Q: What does r2SCAN+rVV10 give for magnesium antimonide (Mg$_3$Sb$_2$) (I-42d, no. 122)?
A: The energy of formation is -0.49 eV/atom.
In the lab, Mg3Sb2 (P-3m1) shows a formation enthalpy of -240 kJ/mol (298 K, thermochemical tables).

Task: estimate the HSE06 result for HfGeTe$_4$ (P2$_1$/m, no. 11).
Answer: calculated band gap 0.99 eV
When HfGeTe4 (Cmc21) is measured, the band gap is 0.6 eV (UV-vis-NIR absorption).

Q: What does r2SCAN give for CaYH4 (P4/mmm)?
A: The volume is 12.3 Å³/atom.

Q: What does ensemble Monte Carlo (on r2SCAN's valleys corrected by HSE06, with an input set by hand) give for Ag2MgSnS4 (I-42m) (bands: hse06, direction: fastest, kelvin: 300, field: 100, length: 50, deformation: 0.855) (remark: with an input chosen by hand)?
A: The maximum drift velocity of electrons is 1.67 10⁷ cm/s, the field at which electrons reach 90% of their maximum velocity is 46 kV/cm, the field at the electrons' peak velocity is 65 kV/cm, the fall of the electrons' velocity between the field of its maximum and twice that field is 24 %, the drift velocity of electrons at 100 kV/cm is 1.46 10⁷ cm/s and the mean energy of electrons at 100 kV/cm is 0.445 eV.

Q: What does Eliashberg theory (on r2SCAN's linear response, with PBEsol's spin-orbit correction) give for the hafnium tantalum nitride HfTa$_2$N (P4/nmm, no. 129)?
A: The coherence length without defects is 167 nm, the product of λ and the phonons' mean square energy in r2SCAN, with any correction for spin-orbit coupling is 271 meV² and the logarithmic mean energy of the phonons that couple in r2SCAN, with any correction for spin-orbit coupling is 14.2 meV.

Task: estimate the r2SCAN result for the lanthanum cobalt oxide LaCo$_3$O$_6$ (C2/m, no. 12).
Answer: volume 11.5 Å³/atom

Q: What does r2SCAN give for the sodium lutetium magnesium sulfide NaLuMg$_6$S$_8$ (R-3m, no. 166) (temperature: 300)?
A: The lattice thermal conductivity in its best direction at 300 K by the Boltzmann equation in r2SCAN is 12.13 W/(m K), the mean lattice thermal conductivity with one isotope of each element at 300 K by the Boltzmann equation in r2SCAN is 9.08 W/(m K), the share of the heat-carrying phonons' scattering that is by four-phonon collisions at 300 K by the Boltzmann equation in r2SCAN is 15.2 %, the free path beyond which half of the heat is carried at 300 K by the Boltzmann equation in r2SCAN is 27.8 nm, the lattice thermal conductivity along a at 300 K by the Boltzmann equation in r2SCAN is 12.13 W/(m K) and the lattice thermal conductivity along b at 300 K by the Boltzmann equation in r2SCAN is 12.13 W/(m K).

Q: What does r2SCAN+rVV10 give for a (102) slab of thallium indium gallium iodide TlInGaI$_3$ (P2$_1$/m, no. 11) (remark: perhaps lowered by a distortion)?
A: The surface energy is 0.27 J/m2.

Task: estimate the r2SCAN+rVV10 result for the bismuth tungsten selenide BiWSe$_2$ (P-6m2, no. 187).
Answer: volume 25.4 Å³/atom

Q: What does r2SCAN+rVV10 give for GaAg$_2$RbCs$_2$S$_4$ (P2$_1$/c, no. 14)?
A: The shear modulus is 7 GPa and the Young's modulus is 19 GPa.

Task: estimate the HSE06, with r2SCAN's spin-orbit correction result for the ruthenium arsenide RuAs$_4$ (P-1, no. 2) (wavelength: 980, thickness: 1000, diameter: 20, bias: 1, gap: HSE06, bands: hse06).
Answer: calculated band gap in the photodiode 1.17 eV

Task: estimate the r2SCAN+rVV10 result for rock-salt magnesia (temperature: 300).
Answer: lattice thermal conductivity in its best direction at 300 K by the Boltzmann equation in r2SCAN 62.54 W/(m K), mean lattice thermal conductivity with one isotope of each element at 300 K by the Boltzmann equation in r2SCAN 72.08 W/(m K), share of the heat-carrying phonons' scattering that is by four-phonon collisions at 300 K by the Boltzmann equation in r2SCAN 10.1 %, free path beyond which half of the heat is carried at 300 K by the Boltzmann equation in r2SCAN 44.6 nm, lattice thermal conductivity along a at 300 K by the Boltzmann equation in r2SCAN 62.54 W/(m K) and lattice thermal conductivity along b at 300 K by the Boltzmann equation in r2SCAN 62.54 W/(m K)
Measurements on MgO (Fm-3m) find a thermal conductivity of 37.7 W/(m K) (cubic, 311 K).

Task: estimate the r2SCAN result for MoO$_2$F (Imma, no. 74).
Answer: shear modulus 86 GPa and Young's modulus 224 GPa

Task: estimate the r2SCAN result for the scandium bismuth sulfide Sc$_2$BiS (R-3m, no. 166).
Answer: volume 21.9 Å³/atom

Q: What does r2SCAN give for the potassium lead germanide K$_4$PbGe$_3$ (I-4, no. 82)?
A: The shear modulus is 9 GPa and the Young's modulus is 24 GPa.

Q: What does r2SCAN give for La$_2$Ba$_2$NaAsS$_4$ (C2/m, no. 12)?
A: The volume is 29.8 Å³/atom.